{"compound": "Ga3P2As", "space_group": "Cc", "method": "PBEsol", "D_calc [g/cm3]": 4.585, "nearest-neighbor distance averaged over all atoms [Å]": 2.367, "a [Å]": 6.745, "unit-cell parameter b [Å]": 11.69, "c lattice constant [Å]": 6.744, "β (conventional cell) [deg]": 109.4}
{"compound": "indium bismuthide", "space_group": "F-43m", "system": "+3% equibiaxial strain in (110)", "method": "PBEsol", "D_calc [g/cm3]": 6.912, "nearest-neighbor distance averaged over all atoms [Å]": 2.924, "shortest Bi nearest-neighbour distance [Å]": 2.924, "maximum first-shell bond length around bismuth [Å]": 2.950, "out-of-plane strain ε⊥ for the (110) orientation [%]": -2.571}
{"compound": "W4K3O12", "space_group": "Im-3m", "system": "[001] axis strained uniaxially by -2%", "method": "PBEsol", "D_calc [g/cm3]": 7.499, "nearest-neighbor distance averaged over all atoms [Å]": 2.051, "shortest O nearest-neighbour distance [Å]": 1.904, "maximum first-shell bond length around oxygen [Å]": 1.948, "average lateral strain [%]": 0.268}
{"compound": "Ru2Ta4C3N3", "space_group": "P-62m", "method": "PBEsol", "D_calc [g/cm3]": 13.23, "nearest-neighbor distance averaged over all atoms [Å]": 2.185, "a [Å]": 5.063, "c lattice constant [Å]": 5.674, "Ru-site bond length averaged over the 6 nearest neighbours [Å]": 2.250}
{"compound": "NbAl2", "space_group": "Fm-3m", "method": "PBE", "D_calc [g/cm3]": 4.000, "nearest-neighbor distance averaged over all atoms [Å]": 2.705, "a [Å]": 6.248, "Nb-site bond length averaged over the 8 nearest neighbours [Å]": 2.705}
{"compound": "MnPtCuNi5", "space_group": "Pmmm", "method": "PBEsol", "D_calc [g/cm3]": 11.07, "nearest-neighbor distance averaged over all atoms [Å]": 2.483, "a [Å]": 3.544, "unit-cell parameter b [Å]": 5.051, "c lattice constant [Å]": 5.085, "Cu-site bond length averaged over the 12 nearest neighbours [Å]": 2.538}
{"compound": "V2CrNbTa2C4", "space_group": "Pm", "method": "PBE", "D_calc [g/cm3]": 9.519, "nearest-neighbor distance averaged over all atoms [Å]": 2.074, "a [Å]": 5.268, "unit-cell parameter b [Å]": 3.046, "c lattice constant [Å]": 7.343, "β (conventional cell) [deg]": 103.5}
{"compound": "CsCuSe2", "space_group": "Cmcm", "method": "PBEsol", "D_calc [g/cm3]": 3.859, "nearest-neighbor distance averaged over all atoms [Å]": 2.634, "a [Å]": 6.324, "unit-cell parameter b [Å]": 13.72, "c lattice constant [Å]": 7.029, "Se-site bond length averaged over the 2 nearest neighbours [Å]": 2.316}
{"compound": "NbIn7", "space_group": "Im-3m", "method": "PBE", "D_calc [g/cm3]": 7.698, "nearest-neighbor distance averaged over all atoms [Å]": 3.155, "a [Å]": 7.286, "In-site bond length averaged over the 8 nearest neighbours [Å]": 3.155}
{"compound": "ordered Cd0.5Zn0.5S", "space_group": "P3m1", "method": "PBEsol", "D_calc [g/cm3]": 4.591, "nearest-neighbor distance averaged over all atoms [Å]": 2.393, "a [Å]": 3.933, "c lattice constant [Å]": 19.59, "S-site bond length averaged over the 4 nearest neighbours [Å]": 2.425}
{"compound": "Ge2SbGaS5", "space_group": "P3m1", "method": "rev-vdW-DF2", "D_calc [g/cm3]": 4.419, "nearest-neighbor distance averaged over all atoms [Å]": 2.607, "a [Å]": 3.768, "c lattice constant [Å]": 15.19, "mean first-shell distance at the S site [Å]": 2.675}
{"compound": "ordered Pd2Ge0.5Si0.5", "space_group": "P-6m2", "method": "PBEsol", "D_calc [g/cm3]": 10.23, "nearest-neighbor distance averaged over all atoms [Å]": 2.535, "a [Å]": 4.209, "c lattice constant [Å]": 5.568, "mean first-shell distance at the Pd site [Å]": 2.753}
{"compound": "hexagonal Sb4GeTe7", "space_group": "P-3m1", "method": "r2SCAN+rVV10", "D_calc [g/cm3]": 6.314, "nearest-neighbor distance averaged over all atoms [Å]": 3.010, "a [Å]": 4.275, "c lattice constant [Å]": 24.14, "Sb-site bond length averaged over the 6 nearest neighbours [Å]": 3.087, "measured": "density 6.503 g/cm³ (trigonal, calculated from lattice parameters), a = 4.23, c = 23.82 Å (trigonal layered 147 phase, single crystal, 300 K, powder XRD)"}
{"compound": "ReSTe", "space_group": "R3m", "method": "PBE+D3(BJ)", "D_calc [g/cm3]": 9.938, "nearest-neighbor distance averaged over all atoms [Å]": 2.502, "a [Å]": 3.199, "c lattice constant [Å]": 19.56, "Re-site bond length averaged over the 3 nearest neighbours [Å]": 2.349}
{"compound": "lead zirconate", "space_group": "P4mm", "method": "PBEsol", "D_calc [g/cm3]": 7.983, "nearest-neighbor distance averaged over all atoms [Å]": 2.130, "a [Å]": 4.114, "c lattice constant [Å]": 4.257, "minimum nearest-neighbour distance for Pb [Å]": 2.543, "measured": "PbZrO3 (Pbam): density 8.3 g/cm³"}
{"compound": "In2AlGaAs3Sb", "space_group": "Amm2", "system": "Amm2 order with 100% unlike pairs", "method": "PBEsol", "D_calc [g/cm3]": 5.210, "nearest-neighbor distance averaged over all atoms [Å]": 2.542, "a [Å]": 8.456, "unit-cell parameter b [Å]": 8.475, "c lattice constant [Å]": 11.97}